Calculated properties

silica (#56) by DFT-PBE → conduction-band effective mass 0.52 mₑ; vs experimental value: SiO2 (amorphous): electron mass 0.5 m_e (film, tunnelling effective mass, thermally grown thin oxide, Fowler-Nordheim tunnelling)
KZnF3 (Pm-3m), on the lattice of KCdF3 by MS2 → conduction-band effective mass 0.43 mₑ
Pt2CsSe3 (#166) by DFT-r2SCAN → conduction-band effective mass 0.41 mₑ
TiSiC2 (#8), under 6 GPa by DFT-r2SCAN (remark: doubtful) → conduction-band effective mass 5.09 mₑ
Ba3MgNb2O9 (P-3m1) by DFT-r2SCAN → conduction-band effective mass 0.80 mₑ
zirconium silicate (#14) by DFT-PBEsol → conduction-band effective mass 0.97 mₑ
Ruddlesden–Popper TiLaKO4, under biaxial strain of -1.6% in the (001) plane by DFT (LDA) → conduction-band effective mass 0.78 mₑ
cesium magnesium chloride (#166) by DFT-PBEsol → conduction-band effective mass 0.40 mₑ
AlGaO3 (#161), uniaxial strain ε = +1.5% along [0001] by DFT-PBEsol → conduction-band effective mass 0.33 mₑ
corundum-type gallium(III) oxide, uniaxial strain ε = -1% along [0001] by DFT-PBEsol → conduction-band effective mass 0.23 mₑ; vs experimental value: Ga2O3 (alpha (corundum, rhombohedral), R-3c): electron mass 0.316 m_e (film, along c, infrared ellipsometry)
lutetium tantalate (#115) by DFT-PBEsol (remark: doubtful) → conduction-band effective mass 0.62 mₑ
Sc2TaBiO8 (I-4) by DFT-PBEsol → conduction-band effective mass 1.15 mₑ
rhombohedral BaTiO3 (R3m), +3% uniaxial strain along [0001] by DFT-PBEsol (remark: doubtful) → conduction-band effective mass 1.22 mₑ; vs experimental value: unstrained BaTiO3 (phase not stated): electron mass 10 m_e (smallest effective mass, slightly oxygen-deficient)
HfZr2SiO8 (I-4), at 5 GPa by DFT-PBE (remark: doubtful) → conduction-band effective mass 2.82 mₑ
matlockite-type SrFBr (P4/nmm) by DFT (LDA) → conduction-band effective mass 0.50 mₑ
Sc2InGaO6 (P-3m1) by rev-vdW-DF2 → conduction-band effective mass 0.30 mₑ